NbTiN2 in Pmc2_1, on the lattice of NbMoN2 by DFT (PBEsol) → bulk resistivity at room temperature 36.1 uOhm cm
Ra2PdO3 in Immm by DFT (LDA) → density of states within about 0.4 eV of the Fermi energy 0.271 states/eV per atom
LuTaAs2 in P6_3/mmc by SevenNet-0 (machine-learned potential) → ΔEf -0.72 eV/atom
Li2AgAsS4 in I-42m by MACE-MPA-0 (machine-learned potential) → ΔEf -0.58 eV/atom
BaAuIn3 in I4mm, +2% biaxial strain in the (110) plane by DFT (PBEsol) → density of states within about 0.2 eV of the Fermi energy 0.404 states/eV per atom, elastic strain energy 5.513 meV atom⁻¹, average in-plane stress (σxx + σyy)/2 (tensile > 0) 1.578 GPa
NbWSSe3 in P3m1, -1.6% biaxial strain in the (0001) plane by rVV10 → lowest optical-branch frequency at the BZ center (negative for an imaginary mode) 21.63 1/cm
RbNaAg4Au2S4 in C2/m by DFT (PBEsol) (remark: doubtful: the cell and its end members may not have kept one structure) → formation energy referenced to the C2/m phases of RbAg2AuS2 and NaAg2AuS2 5.393 meV atom⁻¹
ScCuGa2 in R-3m by DFT (PBEsol) → ΔEf -0.42 eV/atom
skippenite (Bi2Se2Te) in R-3m by DFT (LDA) (remark: without LO-TO splitting) → maximum zone-center phonon frequency (no LO-TO splitting) 168 1/cm; vs measured: highest zone-centre phonon = 159 cm⁻¹ (rhombohedral tetradymite-type, 300 K, polarised micro-Raman)
scandium(III) selenide in Pnma by DFT (PBEsol) (remark: without LO-TO splitting) → maximum zone-center phonon frequency (no LO-TO splitting) 272 1/cm
LuCo2 in I4_1/amd by PBEsol+SOC → computed energy band gap 0.00 eV; vs measured: LuCo2 (Fd-3m): band gap = 0 eV (a metal, no gap)
CsRbGeCl4 in I4mm by hybrid DFT (HSE06) → volume 33.6 A^3/atom